Simulation summary

| crystal | space group | case | theory | computed band-gap energy [eV] | lab value |
|---|---|---|---|---|---|
| Pb$_2$NbO$_2$(SeO$_3$)$_2$Cl | P2$_1$ | - | vdW-DF3-opt2 | 2.40 | Pb2NbO2(SeO3)2Cl (monoclinic): band gap = 3.67 eV |
| KSi$_2$P$_3$ | C2/c | - | MS2 | 1.32 | - |
| CdCl2-type CoCl$_2$ | - | - | r²SCAN+D4 | 1.54 | optical gap = 3.35 eV (single crystal, charge-transfer absorption edge) |
| La4FeSb2S10 | Pbcm | on the r2SCAN structure | PBE0 | 2.73 | La4FeSb2S10 (phase not stated): optical gap = 1.0 eV |
| δ-CsPbI3 | Pnma | on the r2SCAN+rVV10 structure | r²SCAN0 | 4.09 | - |
| Rb$_2$AgVS$_4$ | Fddd | structure relaxed with r2SCAN+rVV10 | PBE0 | 3.09 | - |
| YbB$_6$ | Pm-3m | - | PBE+D3 | 0.00 | band gap = 0.3 eV (approximate, B 2p to Yb 5d) |
| spinel CdCr2O4 | Fd-3m | - | HSEsol | 3.81 | - |